Calculated properties

Crystal  Space group  experimental value  Theory  Remark  Result
MgV3O7  Pnma  -  r2SCAN+U  the magnetic order is undecided  max. atomic moment 0.72 μB; volume magnetization μ_0M 0.00 T; ferromagnetic stabilization energy relative to the lowest competing magnetic order 0.0 meV per magnetic atom
LiCoMnO4  P4322  -  r2SCAN  -  max. atomic moment 2.53 μB; volume magnetization μ_0M 0.54 T; ferromagnetic stabilization energy relative to the lowest competing magnetic order 1 meV per magnetic atom
Sr4FePtO8  Cmmm  -  HSE06  -  max. atomic moment 3.31 μB; volume magnetization μ_0M 0.00 T; ferromagnetic stabilization energy relative to the lowest competing magnetic order -12 meV per magnetic atom
Mn5Ga6  C2/m  -  r2SCAN  -  max. atomic moment 3.54 μB; volume magnetization μ_0M 0.00 T; abs((N_↑ − N_↓)/(N_↑ + N_↓)) at E_F 0.00 %
thortveitite-type Mn2V2O7  -  Mn2V2O7 (alpha, triclinic, P-1): ordered moment = 5.19 μB (single crystal, for Mn, 4 K, single-crystal neutron diffraction refinement)  HSE06  -  max. atomic moment 4.19 μB; volume magnetization μ_0M 0.00 T; ferromagnetic stabilization energy relative to the lowest competing magnetic order -4 meV per magnetic atom
TlSr2YCu2O7  P4/mmm  -  r2SCAN  -  max. atomic moment 0.49 μB; volume magnetization μ_0M 0.00 T; ferromagnetic stabilization energy relative to the lowest competing magnetic order -60 meV per magnetic atom
Y3GaO  Cmcm  -  r2SCAN  -  max. atomic moment 0.11 μB; volume magnetization μ_0M 0.00 T; abs((N_↑ − N_↓)/(N_↑ + N_↓)) at E_F 0.00 %
β-MnO2  P42/mnm  ordered moment = 2.34 μB (for Mn)  r2SCAN  -  max. atomic moment 2.39 μB; volume magnetization μ_0M 0.00 T; ferromagnetic stabilization energy relative to the lowest competing magnetic order -59 meV per magnetic atom
LaMnN2  Pmmn  -  r2SCAN  -  max. atomic moment 2.95 μB; volume magnetization μ_0M 0.00 T; ferromagnetic stabilization energy relative to the lowest competing magnetic order -182 meV per magnetic atom
MnNi6As  P4/mmm  -  r2SCAN  -  max. atomic moment 3.57 μB; volume magnetization μ_0M 0.91 T; abs((N_↑ − N_↓)/(N_↑ + N_↓)) at E_F 25 %; ferromagnetic stabilization energy relative to the lowest competing magnetic order 33 meV per magnetic atom
Mn4Co8GaSi3  R-3m  -  r2SCAN  -  max. atomic moment 3.02 μB; volume magnetization μ_0M 1.26 T; abs((N_↑ − N_↓)/(N_↑ + N_↓)) at E_F 84 %; ferromagnetic stabilization energy relative to the lowest competing magnetic order 66 meV per magnetic atom
BaV10O15  Cmce  -  r2SCAN+U  the magnetic order is undecided  max. atomic moment 1.75 μB; volume magnetization μ_0M 0.00 T; ferromagnetic stabilization energy relative to the lowest competing magnetic order -58 meV per magnetic atom
perovskite GdCrO3  -  -  r2SCAN+U  the magnetic order is undecided  max. atomic moment 6.85 μB; volume magnetization μ_0M 0.00 T; ferromagnetic stabilization energy relative to the lowest competing magnetic order -25 meV per magnetic atom
CaCu5-type LaNi5  P6/mmm  -  r2SCAN  -  max. atomic moment 0.49 μB; volume magnetization μ_0M 0.25 T; abs((N_↑ − N_↓)/(N_↑ + N_↓)) at E_F 56 %; ferromagnetic stabilization energy relative to the lowest competing magnetic order 25 meV per magnetic atom
Sr6Y3Cu8FeO22  P2/m  -  r2SCAN+U  the magnetic order is undecided  max. atomic moment 3.39 μB; volume magnetization μ_0M 0.12 T; abs((N_↑ − N_↓)/(N_↑ + N_↓)) at E_F 100 %; ferromagnetic stabilization energy relative to the lowest competing magnetic order 0.4 meV per magnetic atom
MgIrF6  R-3  -  r2SCAN  the magnetic order is undecided  max. atomic moment 0.52 μB; volume magnetization μ_0M 0.12 T; ferromagnetic stabilization energy relative to the lowest competing magnetic order 0.0 meV per magnetic atom